When trigonal cesium carbide (CsC) in P31m is calculated with DFT-r2SCAN, the computed largest energy gap near the Fermi level is 3.291 eV and the computed energy of the lowest unoccupied state relative to the highest occupied state is 3.291 eV.
We ran DFT-HSE06 on S incorporated on the O sublattice (3-fold site) in fergusonite yttrium niobate (substitution level 1/16) and found that its computed largest energy gap near the Fermi level is 3.837 eV and its computed energy of the lowest unoccupied state relative to the highest occupied state is 3.837 eV. In the lab, undoped YNbO4 (monoclinic fergusonite, C2/c) shows a band gap of 4.56 eV (powder, 300 K, diffuse reflectance).
When hexagonal Ca3STe2 in P63/mmc is calculated with r2SCAN+D3(BJ)+SOC, the computed largest energy gap near the Fermi level is 1.719 eV and the computed energy of the lowest unoccupied state relative to the highest occupied state is 1.719 eV.
We ran DFT-HSE06 on tetragonal magnesium actinium oxide (MgAc2O4) in I4/mmm and found that its computed largest energy gap near the Fermi level is 3.880 eV and its computed energy of the lowest unoccupied state relative to the highest occupied state is 3.880 eV.
When Ni incorporated on the Sb sublattice in rhombohedral antimony(III) telluride (substitution level 1/14) is calculated with DFT-HSE06, the computed largest energy gap near the Fermi level is 0.358 eV and the maximum site-projected spin moment is 1.386 μB. Experiment gives undoped Sb2Te3 (tetradymite, R-3m) a band gap of 0.3 eV (298 K).
When Se incorporated on the Ta sublattice in trigonal barium strontium tantalum oxide (Ba3SrTa2O9) in P-3m1 (substitution level 1/4) is calculated with DFT-r2SCAN, the computed largest energy gap near the Fermi level is 2.573 eV and the computed energy of the lowest unoccupied state relative to the highest occupied state is 0.450 eV.
We ran DFT-HSE06 on Sn substituting for Hf (site 1 of 2) in Sr3CaHf4O12 in Pm (1 in 8) and found that its computed largest energy gap near the Fermi level is 6.088 eV and its computed energy of the lowest unoccupied state relative to the highest occupied state is 6.088 eV.
We ran DFT-HSE06 on Li incorporated on the Zn sublattice (site 1 of 3) in monoclinic magnesium cadmium zinc sulfide (MgCd2Zn3S6) in Cm (substitution level 1/9) (remark: doubtful: the k-mesh, or the interpolation on it, may be too coarse) and found that its computed largest energy gap near the Fermi level is 3.001 eV.
When TlMnAsI6 in P312 is calculated with PBE0, the computed largest energy gap near the Fermi level is 3.117 eV, the computed energy of the lowest unoccupied state relative to the highest occupied state is 3.117 eV and the maximum site-projected spin moment is 4.534 μB.
We ran GW (G0W0 from r2SCAN) on LiNbO3-type lithium tantalate and found that its computed largest energy gap near the Fermi level is 5.612 eV and its computed energy of the lowest unoccupied state relative to the highest occupied state is 5.612 eV. Measurements on LiTaO3 (R3c) find a band gap of 4.6 eV.
We ran DFT-HSE06 on Ga incorporated on the Co sublattice in monoclinic cobalt metaborate in C2/c (25% Ga doping) (remark: not the ground state; doubtful) and found that its computed largest energy gap near the Fermi level is 2.351 eV.
When Sb substituting for P in CaSnP2O8 in C2/m (1 in 6) is calculated with HISS, the computed largest energy gap near the Fermi level is 5.840 eV and the computed energy of the lowest unoccupied state relative to the highest occupied state is 5.840 eV.